First-principles data

Within r2SCAN+U, monoclinic Mn2V4O13 (manganese vanadium oxide) (C2) is found to have a net moment of 0.00 μB/atom. Within PBE, monoclinic NaAlMoO5 (sodium aluminum molybdenum oxide) (C2/c) is found to have a volume of 13.0 Å³/atom. ReCl4 (Cmmm) was studied in r2SCAN+rVV10, where its energy of formation equals -0.88 eV/atom. delafossite LuAgO2 (R-3m) was studied in HSE06, where its theoretical least direct gap equals 4.37 eV and its density equals 8.26 g/cm³. rhombohedral Ba2SrV2O8 (barium strontium vanadium oxide) (R-3m) was studied in r2SCAN, where its energy of formation equals -3.14 eV/atom. Experiment gives AgBiTe2 (rocksalt (B1), Fm-3m) a band gap of 0.3 eV. hexagonal silver bismuth telluride (AgBiTe2) (P63mc) was studied in r2SCAN+rVV10, where its theoretical least direct gap equals 0.90 eV. Within r2SCAN+D4, triclinic OH2SeCl2 (P1) is found to have an energy of formation of -0.65 eV/atom. Within r2SCAN, tetragonal AcBaSbO4 (I4mm) is found to have an energy of formation of -2.59 eV/atom. Within PBE, orthorhombic K4TlI5 (potassium thallium iodide) (C2221) is found to have an energy of formation of -1.32 eV/atom. cubic VCu4SCl6 (F-43m) was studied in PET-OMat, quasi-harmonic to first order, on a structure that the potential relaxed and DFT didn't, where its thermal expansion along c at 300 K by a learned potential equals 9.8 10⁻⁶/K. Within r2SCAN+rVV10, tetragonal PbCs2I2Cl2 (I4/mmm) is found to have a density of 4.42 g/cm³, an energy above competing phases of -7 meV/atom and a cohesive energy of 3.14 eV/atom. Within r2SCAN, monoclinic La2YTiO6 (lanthanum yttrium titanium oxide) (P21/c) is found to have a largest atomic moment of 0.62 μB, a magnetisation of 0.08 T and a lead of parallel spins over the best other order of 1 meV per magnetic atom. Within r2SCAN, GdYF6 (P21/m) is found to have an energy of formation of -4.45 eV/atom. antiperovskite SnSr3O (Pm-3m) was studied in HSE06, where its volume equals 27.3 Å³/atom. orthorhombic Au4Rb5S8Cl (Pmmm) was studied in r2SCAN, where its bulk modulus equals 28 GPa. Within r2SCAN, D4 silver antimony telluride is found to have a net moment of 0.00 μB/atom. Within r2SCAN, Mg2TaO3F3 (Cm) is found to have a density of 5.19 g/cm³ and a cohesive energy of 5.92 eV/atom. Within a study of an altermagnet's splitting in HSE06 (with r2SCAN+U's k-mesh correction), Ba2ZrMoO6 (P42/mmc) (remark: from a coarse k-mesh) is found to have a mean altermagnetic splitting in HSE06 of 0.033 eV. Measurements on NiGa (Pm-3m) find a formation enthalpy of -89.7 kJ/mol (give or take 0.02, by high-temperature direct synthesis calorimetry). Within the RPA on formation and cohesion (on PBEsol's orbitals), NiGa (P213) is found to have a formation energy by the RPA of -0.40 eV per atom. Within r2SCAN, BaReO4Br (Pmn21) is found to have a net moment of 0.00 μB/atom. rhombohedral Ba3Os2Tc2O12 (barium osmium technetium oxide) (R-3m) was studied in r2SCAN, where its energy of formation equals -2.01 eV/atom. La2Ni3Th2O10 (I4/mmm) was studied in r2SCAN, where its energy of formation equals -2.77 eV/atom. Cs2KCdCl5 (Pmm2) was studied in r2SCAN+rVV10, where its energy of formation equals -2.03 eV/atom. Within r2SCAN+U, tetragonal Rb5Ni2Pd3F15 (rubidium nickel palladium fluoride) (P4/mmm) is found to have an energy of formation of -2.34 eV/atom.